Calculated properties

We ran DFT (PBEsol) on trigonal BiTiLaO6 in P312, trigonal and found that its theoretical minimum direct energy gap is 1.951 eV. We ran r2SCAN meta-GGA on Ga2AlN3 in I-4m2 (+1.6% uniaxial strain along [110]) and found that its E_strained − E_unstrained is 1.641 meV per atom and its longitudinal stress in uniaxial tension (+) or compression (−) is 3.094 GPa. We ran HSE12s on Y3Ag2AuCu3In3 in Imm2 and found that its theoretical VBM–CBM gap is 0.0 eV. When orthorhombic cadmium metatantalate (CdTa2O6) in Imm2, orthorhombic is calculated with MACE-MPA-0 (machine-learned potential), the formation enthalpy is -2.6 eV per atom. We ran SevenNet-0 (machine-learned potential) on orthorhombic CuPdV3 in Fmm2, orthorhombic and found that its mean atomic volume is 13 A^3/atom. We ran non-SCC DFTB (tight binding) on trigonal silicon carbide (SiC) in P3m1, trigonal (uniaxially strained by -3% along [11-20]) and found that its mean atomic volume is 10 A^3/atom. Experiment gives unstrained SiC (24-layer polytype, R3m) a volume of 10.37 Å³/atom (diffraction). When YScAs in P4/nmm is calculated with r2SCAN meta-GGA, the mean atomic volume is 22 A^3/atom. We ran r2SCAN+D3(BJ) on monoclinic C3IN in P2_1/m, monoclinic (at 6 GPa) and found that its lowest optical-branch frequency at the BZ center (negative for an imaginary mode) is 65.28 cm-1.